DFT results

crystal & symmetry & case & theory & remark & calculated band gap [eV] & experiment \\
\hline
Zr$_2$NiP$_2$ & P6$_3$/mmc, hexagonal & (11-20) facet, 5.6 Å film & N12 & - & 0.00 & - \\
TiTa$_2$Ge$_2$ & P4/mbm, tetragonal & - & DFT-HSE06 & - & 0.00 & - \\
Sc2Se3 & P-3m1 & - & r²SCAN+D3(BJ) & - & 1.46 & Sc2Se3 (Fddd): band gap 2.13 eV \\
NbW$_3$Mo$_2$ & P4/mmm, tetragonal & (101) facet, 12.0 Å film & DFT-HSE06 & - & 0.00 & - \\
Co$_5$Pd & P4/mmm, tetragonal & (110) facet, 5.4 Å film & WC & - & 0.00 & - \\
1T-niobium(IV) selenide & - & - & vdW-DF-cx & - & 0.00 & NbSe2 (P63/mmc): band gap 0 eV (a metal, no gap) \\
CaGa$_3$Al & I4mm, tetragonal & (100) facet, 6.5 Å film & DFT-HSE06 & - & 0.00 & - \\
VTeSe$_4$ & C2/m, monoclinic & - & r²SCAN+SOC & - & 0.00 & - \\
ScCu2Al & Fm-3m & (110) surface, 8.7 Å film & DFT-HSE06 & - & 0.00 & - \\
Ga$_5$N$_2$P$_3$ & Imm2, orthorhombic & (100) facet, 5.4 Å film & HSEsol & - & 1.43 & - \\
BaCuSO & Pmmm, orthorhombic & - & HSE12s & - & 0.00 & - \\
CrZn$_4$ & I4/m, tetragonal & - & DFT-HSE06 & - & 0.00 & - \\
Hf$_4$SnC$_2$Se & P-6m2, hexagonal & (11-20) facet, 6.7 Å film & DFT-PBEsol & - & 0.00 & - \\
ordered SrZr$_{0.5}$Ti$_{0.5}$O$_3$ & I4/m, tetragonal & (100) facet, 11.2 Å film & DFT-HSE06 & - & 4.51 & - \\
Pt$_2$GeSi$_2$ & P2$_1$/m, monoclinic & (010) facet, 7.2 Å film & TM & - & 0.00 & - \\
V$_2$Rh$_3$ & Immm, orthorhombic & (001) facet, 6.9 Å film & HSEsol & - & 0.00 & - \\
YHf2Zr3N6 & C2/m & (100) surface, 6.9 Å film & DFT-r2SCAN & - & 0.00 & - \\
Sc$_3$NiAl$_5$ & P-62m, hexagonal & (10-10) facet, 5.8 Å film & DFT-HSE06 & - & 0.00 & - \\
Mg$_3$Hf$_2$ZrN$_6$ & C2/m, monoclinic & - & DFT-HSE06 & - & 2.17 & - \\
CdMn$_2$Br$_6$ & P-31m, trigonal & - & BEEF-vdW & - & 1.85 & - \\
WNiAl & Cmmm, orthorhombic & - & HISS+SOC & - & 0.00 & - \\
monoclinic Cu2GeS3 & Cc & - & DFT-HSE06 & - & 1.35 & band gap 1.59 eV (exciton photoluminescence) \\
ordered GeS$_{0.25}$Se$_{0.5}$Te$_{0.25}$ & Pm, monoclinic & 2D slab, 1 layer & DFT-HSE06 & - & 1.75 & - \\
CrCl$_2$I & Cmcm, orthorhombic & - & optPBE-vdW & not the ground state & 0.74 & - \\
InGa$_2$TeSe$_2$ & Cm, monoclinic & 2D slab, 2 layers & HSE12s & - & 1.84 & - \\
Sb4S3Te3 & P2/m & sheet, 1 layer & HSE06+D3(BJ) & - & 0.33 & - \\
trirutile-type nickel tantalate & - & (100) facet, 4.7 Å film & DFT-HSE06 & - & 4.26 & - \\
CaMnFeGe2 & I-4m2 & - & r²SCAN+SOC & - & 0.00 & - \\
GaAl4As2Sb3 & Cm & - & M05-2X & - & 2.89 & - \\
ordered Cd$_{0.6}$Zn$_{0.4}$S$_{0.2}$Se$_{0.8}$ & R3m, rhombohedral & (11-20) facet, 8.3 Å film & r²SCAN+D4 & - & 2.00 & - \\
PdAuIn$_2$ & - & slab cut parallel to the (110) plane, about 12 Å thick, with Ag for the outermost In & DFT-HSE06 & - & 0.00 & - \\
Ti4CrN5 & I4/mmm & (110) surface, 8.4 Å film & HISS & not the ground state & 0.00 & - \\